When 2H-WSSe [P63mc] is calculated with HSE06@PBE, the calculated Eg is 1.23 eV. Measurements on WSSe (P3m1) find an optical gap of 1.84 eV (film, 1 layer, photoluminescence band centre).

When the (11-20) surface of HgZnTe2 [R3m] (8.9 Å film) is calculated with DFT-PBEsol, the calculated Eg is 1.10 eV.

We ran DFT-r2SCAN on Cd5S3SeTe(11-20) [No. 160] (t_film = 8.5 Å) and found that its calculated Eg is 1.80 eV.

When Sb4S3Te3 [P21/m] is calculated with DFT-r2SCAN, the calculated Eg is 0.57 eV.

We ran DFT (LDA) on RbAsF6(11-20) [No. 148] (t_film = 7.6 Å) and found that its calculated Eg is 5.42 eV.

We ran HSE06@PBE on the magnesium cadmium oxide MgCdO2 [No. 123] and found that its calculated Eg is 1.83 eV.

When a (010)-oriented surface of indium aluminum nitride InAl3N4 [No. 8] (t_film = 6.4 Å) is calculated with DFT-PBEsol, the calculated Eg is 1.79 eV.

When Ga4InAs4Sb [No. 160] is calculated with DFT-PBEsol, the calculated Eg is 0.00 eV.

When the (001) surface of rock-salt CsBr [Fm-3m] (7.2 Å film) is calculated with DFT-r2SCAN, the calculated Eg is 5.05 eV. Experimentally, bulk CsBr (Pm-3m) has a band gap of 7.3 eV.

We ran PBE0@PBE on a nanosheet of Al6Se5S and found that its calculated Eg is 3.45 eV.

We ran DFT-PBE on Al2InP2As(11-20) [No. 156] (t_film = 4.0 Å) and found that its calculated Eg is 2.08 eV.

We ran DFT-PBE on AlB2-type LuSi2(11-20) (t_film = 4.1 Å) and found that its calculated Eg is 0.00 eV.

When Al2PAs [No. 156] is calculated with DFT-r2SCAN, the calculated Eg is 2.07 eV.

We ran PBE0@PBE on a sheet of As2Sb2Br3Cl3I6 and found that its calculated Eg is 4.48 eV.

When the lithium copper oxide LiCuO2 [No. 12] is calculated with HSEsol, the calculated Eg is 2.22 eV.

When the barium sulfide BaS3 [No. 113] is calculated with PBEsol0, the calculated Eg is 3.10 eV. As measured, BaS3 (P-421m) has a band gap of 2.51 eV (nanostructure, diffuse reflectance).

We ran WC on the (10-11) surface of Cu4Al [R-3m] (9.2 Å film) and found that its calculated Eg is 0.00 eV.

When a sheet of W2Se3S [Cm] (2 layers) is calculated with HSE06@PBE, the calculated Eg is 1.80 eV.

When ilmenite TiMgO3 is calculated with HSEsol, the calculated Eg is 5.13 eV. Experimentally, it has a band gap of 3.7 eV (geikielite).

We ran DFT-r2SCAN on the molybdenum tungsten oxide Mo2WO9 [No. 164] and found that its calculated Eg is 0.39 eV.

When the indium gallium phosphide InGaP2 [No. 156] is calculated with DFT-r2SCAN, the calculated Eg is 0.89 eV. As measured, InGaP2 (alloy, F-43m) has a band gap of 1.9 eV (295 K).

We ran HSE06@PBE on monoclinic NbAlO4 and found that its calculated Eg is 5.54 eV.

When the (110) surface of Sr2InPO6 [Fm-3m] (5.4 Å film) is calculated with HSE06@PBE, the calculated Eg is 3.49 eV.

When a (001)-oriented surface of Ru2Pt intermetallic [No. 71] (t_film = 8.3 Å) is calculated with DFT-PBE, the calculated Eg is 0.00 eV.

When the cesium rubidium lead chloride CsRb3PbCl6 [No. 167] is calculated with HSE06@PBE, the calculated Eg is 5.21 eV.

When β-Si3N4(0001) [No. 176] (t_film = 7.3 Å) is calculated with DFT-HSE06, the calculated Eg is 3.21 eV. Measurements on bulk Si3N4 (amorphous) find a band gap of 5.0 eV (approximate value).

We ran DFT-PBE on a nanosheet of α-GeSe [No. 62] (3-layer) and found that its calculated Eg is 0.91 eV. Experiment gives GeSe (Pnma) a band gap of 1.26 eV (nanostructure, 4 layers, diffuse reflectance).

We ran HSE06+D3(BJ) on ilmenite-type NbNaO3(10-11) [No. 148] (t_film = 13.4 Å) and found that its calculated Eg is 5.34 eV. When bulk NbNaO3 (Pbcm) is measured, the band gap is 3.4 eV (approximate typical value).

We ran HSE06@PBE on Mg6S3Te2Se(10-10) [No. 157] (t_film = 19.2 Å) and found that its calculated Eg is 3.14 eV.

When a (11-20)-oriented surface of gallium tantalum carbide GaTaC2 [No. 160] (t_film = 8.6 Å) is calculated with DFT-PBE, the calculated Eg is 0.58 eV.

When CaFCl [No. 194] is calculated with r2SCAN+rVV10, the calculated Eg is 6.18 eV.

When cubic BAs is calculated with DFT-HSE06, the calculated Eg is 1.88 eV. In experiments on BAs (F-43m), the band gap is 1.8 eV (approximate value).